* C15 Laves phase Pt2Ba: PET-MAD-S 1.6 (machine-learned potential) shear modulus (Hill average) 39.80 GPa, Young's modulus (Hill average) 106.6 GPa, elastic constant C11 148.9 GPa, elastic constant C12 91.59 GPa, elastic constant C44 49.61 GPa, Poisson's ratio (Hill average) 0.340
* Al4Cu (space group R-3m, rhombohedral): MACE-MPA-0 (machine-learned potential) shear modulus (Hill average) 27.80 GPa, Young's modulus (Hill average) 75.28 GPa, elastic constant C11 120.5 GPa, elastic constant C12 67.48 GPa, elastic constant C13 70.05 GPa, elastic constant C33 117.4 GPa
* InGa5N4As2 (space group P3m1, trigonal): PET-MAD-S 1.6 (machine-learned potential) shear modulus (Hill average) 16.70 GPa, Young's modulus (Hill average) 46.84 GPa, elastic constant C11 171.4 GPa, elastic constant C12 87.96 GPa, elastic constant C13 26.47 GPa, elastic constant C33 126.1 GPa
* InGaP2 (space group P3m1): MACE-MPA-0 (machine-learned potential) shear modulus (Hill average) 31.70 GPa, Young's modulus (Hill average) 82.34 GPa, elastic constant C11 112.4 GPa, elastic constant C12 51.98 GPa, elastic constant C13 38.85 GPa, elastic constant C33 129.1 GPa
* Cs2HgS2O6 (space group R-3m): PBEsol shear modulus (Hill average) 9.00 GPa, Young's modulus (Hill average) 24.93 GPa, elastic constant C11 69.17 GPa, elastic constant C12 57.15 GPa, elastic constant C13 20.89 GPa
* SnGaCo2 (space group P4/mmm, tetragonal): SevenNet-l3i5 (machine-learned potential) (remark: doubtful: it relaxed to a cell whose proportions differ from the given one's by over 8%) shear modulus (Hill average) 39.16 GPa, Young's modulus (Hill average) 107.2 GPa, elastic constant C11 202.9 GPa, elastic constant C12 108.5 GPa, elastic constant C13 103.5 GPa, elastic constant C33 182.8 GPa
* wurtzite ZnTe (space group P63mc): LDA shear modulus (Hill average) 25.78 GPa, Young's modulus (Hill average) 66.89 GPa, elastic constant C11 91.95 GPa, elastic constant C12 40.64 GPa, elastic constant C13 30.24 GPa; vs lab value: ZnTe (F-43m): shear modulus 23.4 GPa; ZnTe (zincblende, F-43m): Young's modulus 64 GPa (isotropic polycrystal average)
* Mg6GaSn (space group P4/mmm): SevenNet-0 (machine-learned potential) shear modulus (Hill average) 7.53 GPa, Young's modulus (Hill average) 21.25 GPa, elastic constant C11 54.41 GPa, elastic constant C12 32.42 GPa, elastic constant C13 32.58 GPa, elastic constant C33 53.21 GPa
* Ta3WO8 (space group Cmmm, orthorhombic): MACE-MPA-0 (machine-learned potential) (remark: doubtful: it relaxed to a cell whose proportions differ from the given one's by over 8%) shear modulus (Hill average) 48.91 GPa, Young's modulus (Hill average) 136.3 GPa
* GaGdO3 (space group R3c, rhombohedral): SevenNet-l3i5 (machine-learned potential) shear modulus (Hill average) 62.51 GPa, Young's modulus (Hill average) 161.6 GPa, elastic constant C11 281.6 GPa, elastic constant C12 144.3 GPa, elastic constant C13 70.78 GPa, elastic constant C33 140.2 GPa
* CrLiS2 (space group C2/m, monoclinic): MACE-MPA-0 (machine-learned potential) shear modulus (Hill average) 38.39 GPa, Young's modulus (Hill average) 96.71 GPa, Poisson's ratio (Hill average) 0.259, longitudinal speed of sound in a polycrystal 6.086 km/s, transverse speed of sound in a polycrystal 3.469 km/s, elastic Debye temperature 455.4 K
* InAlAsBi (space group P3m1): MACE-MPA-0 (machine-learned potential) shear modulus (Hill average) 10.84 GPa, Young's modulus (Hill average) 29.79 GPa, elastic constant C11 46.82 GPa, elastic constant C12 31.33 GPa, elastic constant C13 33.37 GPa, elastic constant C33 76.64 GPa
* GaSb (space group P6_3mc, hexagonal), lattice parameters set to InSb values: PET-OMat-S (machine-learned potential) shear modulus (Hill average) 21.32 GPa, Young's modulus (Hill average) 45.06 GPa, elastic constant C11 47.03 GPa, elastic constant C12 4.25 GPa, elastic constant C13 -0.25 GPa, elastic constant C33 50.94 GPa; vs lab value: unstrained GaSb (zincblende, F-43m): shear modulus 35.4 GPa (isotropic polycrystal average), Young's modulus 88 GPa (isotropic polycrystal average)
* ZnHgSe2 (space group P3m1, trigonal): Stillinger-Weber (force field) shear modulus (Hill average) 22.51 GPa, Young's modulus (Hill average) 59.90 GPa, elastic constant C11 100.4 GPa, elastic constant C12 47.17 GPa, elastic constant C13 38.56 GPa, elastic constant C33 84.51 GPa
* VTiC2 (space group Fd-3m, cubic): GFN1-xTB (tight binding) shear modulus (Hill average) 128.1 GPa, Young's modulus (Hill average) 327.7 GPa, highest zone-centre vibration of the computed cell 581.1 cm⁻¹, energy relative to the R-3m order -9.472 meV/atom, Poisson's ratio (Hill average) 0.279, longitudinal speed of sound in a polycrystal 8.628 km/s
* SnSi5 (space group I-4m2): PET-OMat-S (machine-learned potential) shear modulus (Hill average) 46.98 GPa, Young's modulus (Hill average) 116.7 GPa, elastic constant C11 145.6 GPa, elastic constant C12 29.39 GPa, elastic constant C13 51.72 GPa, elastic constant C33 121.1 GPa
* Co8MoNb2Cu (space group P-4m2, tetragonal): MACE-MPA-0 (machine-learned potential) shear modulus (Hill average) 77.77 GPa, Young's modulus (Hill average) 207.2 GPa, elastic constant C11 313.1 GPa, elastic constant C12 140.5 GPa, elastic constant C13 162.7 GPa, elastic constant C33 290.2 GPa
* RuLaKO4 (space group I4mm, tetragonal): SevenNet-0 (machine-learned potential) (remark: doubtful: the cell is unstable against strain in DFT) shear modulus (Hill average) 35.06 GPa, Young's modulus (Hill average) 94.54 GPa, elastic constant C11 142.2 GPa, elastic constant C12 60.81 GPa, elastic constant C13 83.41 GPa, elastic constant C33 234.5 GPa
* InScYN3 (space group Imm2, orthorhombic): SevenNet-0 (machine-learned potential) shear modulus (Hill average) 79.71 GPa, Young's modulus (Hill average) 206.1 GPa, Poisson's ratio (Hill average) 0.293, longitudinal speed of sound in a polycrystal 6.673 km/s, transverse speed of sound in a polycrystal 3.611 km/s, elastic Debye temperature 508.2 K
* Ru2Pt2GeSi3 (space group Pm): SevenNet-0 (machine-learned potential) shear modulus (Hill average) 33.81 GPa, Young's modulus (Hill average) 92.62 GPa, Poisson's ratio (Hill average) 0.370, longitudinal speed of sound in a polycrystal 3.964 km/s, transverse speed of sound in a polycrystal 1.803 km/s, elastic Debye temperature 245.6 K
* CdZn4MgSe6 (space group C2, monoclinic): MACE-MPA-0 (machine-learned potential) shear modulus (Hill average) 21.04 GPa, Young's modulus (Hill average) 55.42 GPa
* ScInN2 (space group R3m, rhombohedral): PET-OMat-S (machine-learned potential) shear modulus (Hill average) 47.65 GPa, Young's modulus (Hill average) 127.1 GPa, elastic constant C11 211.7 GPa, elastic constant C12 97.02 GPa, elastic constant C13 78.26 GPa, elastic constant C33 214.3 GPa
* In2Ag2TeSe3 (space group Fmm2, orthorhombic): MACE-MPA-0 (machine-learned potential) shear modulus (Hill average) 11.40 GPa, Young's modulus (Hill average) 31.16 GPa, Poisson's ratio (Hill average) 0.367, longitudinal speed of sound in a polycrystal 3.138 km/s, transverse speed of sound in a polycrystal 1.439 km/s, elastic Debye temperature 154.5 K
* Nb2BaSrO6 (space group P4/mmm, tetragonal): MACE-MPA-0 (machine-learned potential) shear modulus (Hill average) 71.79 GPa, Young's modulus (Hill average) 187.7 GPa, elastic constant C11 255.3 GPa, elastic constant C12 142.6 GPa, elastic constant C13 88.65 GPa, elastic constant C33 312.8 GPa